Ac2O3 in P-3m1
functional: r²SCAN+rVV10
volume: 18.1 Å³/atom
experiment: volume 18.16 Å³/atom (diffraction)

delta-Al3Pd2
functional: PET-OMat-S (machine-learned potential)
volume: 16.3 Å³/atom

HfSeTe in P3m1, +2% biaxial strain in the (0001) plane
functional: optB88-vdW
volume: 29.4 Å³/atom

Te in Pm-3m, at 1.5 GPa
functional: AM05
volume: 30.7 Å³/atom
experiment: Te (P3121) at ambient pressure: volume 33.99 Å³/atom (diffraction)

Na2CaPbCl6 in R3
functional: r²SCAN+rVV10
volume: 26.8 Å³/atom

HfAg5 in P4/mmm, +2% biaxial strain in the (001) plane
functional: r²SCAN+SOC
volume: 18.1 Å³/atom

Zr3HfS8 in Pm
functional: rVV10
volume: 23.3 Å³/atom

CoPSe in P2_13
functional: r²SCAN+rVV10
volume: 14.4 Å³/atom